First-principles data

Within r2SCAN+D4, MgAl2O4 spinel [Fd-3m] is found to have a v_L of 9.81 km/s, a transverse elastic wave velocity of 5.46 km/s and a θ_D of 846 K. Experiment gives it a longitudinal speed of sound of 9.785 km/s (spinel, 298 K, zero-pressure intercept of fit to high-pressure data, sideband fluorescence), a transverse speed of sound of 5470 m/s (spinel, average value) and a Debye temperature of 862 K (300 K, from elastic constants, derived from measured elastic moduli at T).
Within PBE, Er3Al5O12 garnet is found to have a v_L of 7.05 km/s, a transverse elastic wave velocity of 4.09 km/s and a θ_D of 608 K. As measured, it has a Debye temperature of 630 K.
Within rVV10, α-Al2O3 is found to have a v_L of 10.5 km/s, a transverse elastic wave velocity of 6.12 km/s and a θ_D of 974 K. Experimentally, it has a longitudinal speed of sound of 10.84 km/s (corundum), a transverse speed of sound of 6.373 km/s (polycrystal, 298 K, ultrasonic interferometry) and a Debye temperature of 980 K (sapphire, approximate, synthetic sapphire).
hcp Tm [P63/mmc] was studied in revPBE, where its v_L equals 3.03 km/s, its transverse elastic wave velocity equals 1.81 km/s and its θ_D equals 189 K. When Tm (P63/mmc) is measured, the longitudinal speed of sound is 3.02 km/s, the transverse speed of sound is 1.77 km/s and the Debye temperature is 200 K.
chalcopyrite CuInSe2 was studied in vdW-DF2, where its v_L equals 3.63 km/s, its transverse elastic wave velocity equals 1.89 km/s and its θ_D equals 204 K. Experiment gives it a longitudinal speed of sound of 3.77 km/s (diamond-like, literature experiment), a transverse speed of sound of 2.1 km/s (diamond-like, literature experiment) and a Debye temperature of 222 K.
Within rVV10, CsSCN [No. 62] is found to have a v_L of 2.87 km/s, a transverse elastic wave velocity of 1.36 km/s and a θ_D of 149 K. Experimentally, CsSCN (Pnma) has a Debye temperature of 132 K (from elastic constants, from room-temperature ultrasonic elastic constants).
beta-GaS [P63/mmc] was studied in MS2, where its v_L equals 3.00 km/s, its transverse elastic wave velocity equals 1.82 km/s and its θ_D equals 98.5 K. Experimentally, it has a Debye temperature of 215 K (hexagonal).
Li2MoO4 [No. 148] was studied in MS2, where its v_L equals 4.81 km/s, its transverse elastic wave velocity equals 2.42 km/s and its θ_D equals 337 K.
ZnTe was studied in BEEF-vdW, where its v_L equals 3.57 km/s, its transverse elastic wave velocity equals 1.99 km/s and its θ_D equals 210 K. In experiments on it, the longitudinal speed of sound is 3.8 km/s (298 K) and the Debye temperature is 225 K (cubic, single crystal).
Within RPBE, fcc Pb is found to have a v_L of 2.17 km/s, a transverse elastic wave velocity of 0.997 km/s and a θ_D of 103 K. In experiments on Pb (Fm-3m), the longitudinal speed of sound is 2.16 km/s (polycrystal, 295 K), the transverse speed of sound is 0.7 km/s (isotropic) and the Debye temperature is 85 K (calorimetric, Debye fit near T = 0.3 theta).
pyrite FeS2 was studied in PBE, where its v_L equals 8.19 km/s, its transverse elastic wave velocity equals 5.20 km/s and its θ_D equals 717 K. Measurements on it find a longitudinal speed of sound of 8.1 km/s (pyrite, isotropic polycrystalline average), a transverse speed of sound of 5.18 km/s (pyrite, isotropic polycrystalline average) and a Debye temperature of 620 K (calorimetric, high-temperature value from specific heat).
Within BLYP, yttrium gallium garnet (Y3Ga5O12) is found to have a v_L of 6.75 km/s, a transverse elastic wave velocity of 3.79 km/s and a θ_D of 544 K. When Y3Ga5O12 (Ia-3d) is measured, the Debye temperature is 584.5 K (garnet).
monoclinic Cu2GeS3 [No. 9] was studied in optB86b-vdW, where its v_L equals 5.23 km/s, its transverse elastic wave velocity equals 2.71 km/s and its θ_D equals 338 K. Experiment gives it a longitudinal speed of sound of 5.66 km/s (298 K, ultrasonic) and a Debye temperature of 254 K (300 K).
Within r2SCAN+D3, chalcopyrite CuInTe2 is found to have a v_L of 3.66 km/s, a transverse elastic wave velocity of 1.91 km/s and a θ_D of 203 K. Measurements on it find a longitudinal speed of sound of 3.52 km/s (at room temperature, by ultrasonic pulse-echo, on a polycrystal), a transverse speed of sound of 1.853 km/s (polycrystal, 295 K, ultrasonic pulse-echo) and a Debye temperature of 195 K (calorimetric, specific heat).
211 MAX phase Nb2AlC was studied in rev-vdW-DF2, where its v_L equals 7.22 km/s, its transverse elastic wave velocity equals 4.27 km/s and its θ_D equals 575 K. In experiments on it, the longitudinal speed of sound is 7165 m/s (211 MAX phase), the transverse speed of sound is 4306 m/s (211 MAX phase) and the Debye temperature is 577 K (211 MAX phase, from elastic constants).
Within r2SCAN+D4, HfRh [Pm-3m] is found to have a v_L of 4.00 km/s, a transverse elastic wave velocity of 1.20 km/s and a θ_D of 132 K. When HfRh (phase not stated) is measured, the Debye temperature is 270 K (calorimetric, annealed 3 h at 1600 C).
Within revPBE, TmNi2B2C [I4/mmm] is found to have a v_L of 5.84 km/s, a transverse elastic wave velocity of 3.00 km/s and a θ_D of 446 K. Experiment gives TmNi2B2C (phase not stated) a Debye temperature of 320 K (1.5 to 400 K, calorimetric, specific heat).
BaMn2P2 [No. 139] was studied in vdW-DF-cx, where its v_L equals 5.36 km/s, its transverse elastic wave velocity equals 3.01 km/s and its θ_D equals 377 K. In the lab, it shows a Debye temperature of 348 K (ThCr2Si2-type tetragonal, single crystal, calorimetric, low-temperature heat capacity).
Pd was studied in optB86b-vdW, where its v_L equals 4.58 km/s, its transverse elastic wave velocity equals 2.02 km/s and its θ_D equals 273 K. Measurements on Pd (Fm-3m) find a longitudinal speed of sound of 4540 m/s, or 4.54 km/s (fcc, 293 K), a transverse speed of sound of 1900 m/s (fcc) and a Debye temperature of 275 K (fcc, calorimetric, approximate).
KF [Fm-3m] was studied in LDA, where its v_L equals 5.06 km/s, its transverse elastic wave velocity equals 2.75 km/s and its θ_D equals 344 K. Measurements on it find a longitudinal speed of sound of 4.63 km/s (NaCl structure, polycrystal, derived from elastic constants and density, VRH average), a transverse speed of sound of 2.587 km/s (298 K) and a Debye temperature of 336 K (cubic).
Within revPBE+D3, cubic CoSe2 [Pa-3] is found to have a v_L of 5.35 km/s, a transverse elastic wave velocity of 3.21 km/s and a θ_D of 420 K. In experiments on it, the Debye temperature is 345 K (calorimetric, low-temperature specific heat).
Within PBE, double perovskite Ba2NiWO6 is found to have a v_L of 5.30 km/s, a transverse elastic wave velocity of 2.91 km/s and a θ_D of 404 K.
rutile-type MnF2 was studied in r2SCAN+U, where its v_L equals 5.86 km/s, its transverse elastic wave velocity equals 2.76 km/s and its θ_D equals 379 K. In experiments on it, the longitudinal speed of sound is 5.742 km/s (rutile, 293 K, Hill average of single-crystal constants, pulse ultrasonic), the transverse speed of sound is 2.76 km/s (rutile, polycrystal) and the Debye temperature is 367 K (rutile type, derived from elastic constants).
ferroelectric LiTaO3 [R3c] was studied in RPBE, where its v_L equals 5.37 km/s, its transverse elastic wave velocity equals 3.19 km/s and its θ_D equals 470 K. Experiment gives LiTaO3 (R3c) a longitudinal speed of sound of 6.19 km/s, a transverse speed of sound of 3.6 km/s and a Debye temperature of 527.6 K (trigonal, 298 K, from elastic constants, Hill average of single-crystal elastic constants).